First-principles data

r2SCAN run on Ir2Pd2Co3NiSi4 (space group Fmm2) finished: energy of formation = -0.44 eV per atom
r2SCAN run on BaMn2Ge2 (space group I4/mmm) finished: theoretical band gap = 0.00 eV
r2SCAN run on BaPd6Ge4 (space group P-6m2), Vac_Ge^{×} center (9-fold site), 33-atom cell, from the pure elements finished: defect formation energy = 1.84 eV
BEEF-vdW run on In5AlN4As2 (space group P3m1), Vac_As^{×} center (next to 4 In), 36-atom cell, from the pure elements (remark: doubtful: it includes the strain energy of another functional's geometry) finished: defect formation energy = -1.72 eV
r2SCAN run on Sr6Sn2O (space group P21/c), Sr_Sn^{×} center, 36-atom cell (remark: doubtful: the moment doesn't fit the electron count, so bands are partly filled on this k-mesh) finished: net spin moment of the cell = 3.256 μB, largest spin moment on one atom = 0.359 μB
PBEsol run on Ba2Ag3ZnAl4 (space group P-4m2), neutral Al vacancy (site 1 of 3), 30-atom cell, from the pure elements finished: defect formation energy = 1.04 eV
vdW-DF2 run on Ta4FeP (space group P4/mcc), Vac_Fe^{×} center, 24-atom cell, from the pure elements (remark: doubtful: it includes the strain energy of another functional's geometry) finished: defect formation energy = 1.72 eV
rMS-RPBEl run on MgCd2Se2Te(11-20) slab (space group P3m1), 6.6 Å film finished: theoretical band gap = 2.09 eV
LDA run on In2Ga2P3As (space group P1), In_Ga^{×} center (site 4 of 4), 32-atom cell, from the pure elements (remark: doubtful: it includes the strain energy of another functional's geometry) finished: defect formation energy = 0.24 eV
PBEsol run on Sr2CoReO6 (space group P21/c), Cl substituting for O (site 1 of 3), 1 in 24 (remark: not the ground state; doubtful) finished: substitution energy = 2.89 eV
LDA run on Pt3AuAs8 (space group R-3), Vac_As^{×} center (next to 1 As, 1 Au and 2 Pt), 24-atom cell finished: density of states within about 0.4 eV of the Fermi level = 0.281 states/eV per atom
r2SCAN+SOC run on La5SiTe4(1 1 0) slab (space group I4/m), 14.2 Å film finished: density of states within about 0.2 eV of the Fermi level = 0.567 states/eV per atom
r2SCAN run on Ti5CrRh4(1 0 1) slab (space group P4/mmm), 11.7 Å film (remark: doubtful) finished: mean distance to the nearest neighbour = 2.567 Å, distance between the film's outermost nuclei = 11.60 Å, shortest distance between two atoms = 2.484 Å
rVV10 run on HfSn4SSe9 (space group Cm), two-dimensional (2D) nanosheet, 1 layer finished: energy of formation = -0.39 eV per atom
PBEsol run on Mg2Sc6O (space group Fm-3m) finished: lattice constant a = 9.004 Å
PBEsol run on H-phase Ti2AlN, Ta_Al center, 1 in 8 finished: density of states within about 0.4 eV of the Fermi level = 0.524 states/eV per atom
r2SCAN run on SrInSn4 (space group Immm), (010) surface, 10.5 Å film (remark: doubtful) finished: density of states within about 0.2 eV of the Fermi level = 0.407 states/eV per atom
r2SCAN run on LiNbO3-type ZnSnO3 (space group R3c) finished: volume = 11.3 Å³ per atom
r2SCAN+rVV10 run on calcium metagermanate wollastonite (space group P-1), Au_Ge center (site 2 of 3), 1 in 6 finished: net spin moment of the cell = 1 μB, largest spin moment on one atom = 0.493 μB
PBEsol run on Hg2SeTe(1 1 0) slab (space group Pmn21), 12.0 Å film (remark: doubtful: the cells may differ in a second way, such as a distortion that only some of them made, so their differences needn't come from the stated change) finished: theoretical smallest direct gap = 0.683 eV
PBEsol run on potassium dioxodithiomolybdate (space group C2/c) finished: theoretical band gap = 1.98 eV
r2SCAN run on 211 MAX phase Nb2AlC, Br_C center, 1 in 8 finished: substitution energy = 5.63 eV
PBEsol run on Cr4TiSe8 (space group P-3m1), As_Se center (4-fold site), 1 in 16 finished: substitution energy = 0.89 eV
rev-vdW-DF2 run on AgCuO2(0 1 0) slab (space group P21/c), 8.2 Å film finished: work function = 5.93 eV
r2SCAN run on RbKSc2S4 (space group P-6m2), Lu substituting for Sc, 1 in 8 finished: lattice constant a = 3.851 Å, lattice constant c = 14.87 Å, mean distance from the doped site to its 6 nearest neighbours = 2.678 Å, change in volume per atom = 0.958 %
rSCAN run on Pb3SeTe2 (space group Pmmn), (010) surface, 6.4 Å film (remark: doubtful: it includes the strain energy of another functional's geometry) finished: surface energy = 0.15 J/m²
HSE06 run on LaScC (space group Pmmn) finished: theoretical band gap = 0.00 eV
WC run on MnFePdNi (space group P3m1) (remark: doubtful: it includes the strain energy of another functional's geometry) finished: energy of formation = 0.06 eV per atom
r2SCAN run on CaIr2Sn2 (space group P4/nmm), (110) surface, 8.7 Å film finished: surface energy = 1.07 J/m²
PBEsol run on magnesium telluride (space group P42/mnm), Cu_i^{×} center, 32-atom cell, Mg-rich finished: defect formation energy = 2.16 eV
r2SCAN+rVV10 run on CaMnRuSi2 (space group I-4m2), Ga_Si center, 1 in 10 finished: density of states within about 0.4 eV of the Fermi level = 0.485 states/eV per atom, spin polarisation near the Fermi level = -15.91 %, net spin moment of the cell = 14.04 μB, largest spin moment on one atom = 3.303 μB
r2SCAN+rVV10 run on strontium disulfide(0 1 0) slab (space group C2/c), 9.0 Å film finished: theoretical band gap = 1.78 eV [observed: SrS2 (C2/c): band gap 2.47 eV (nanostructure, diffuse reflectance)]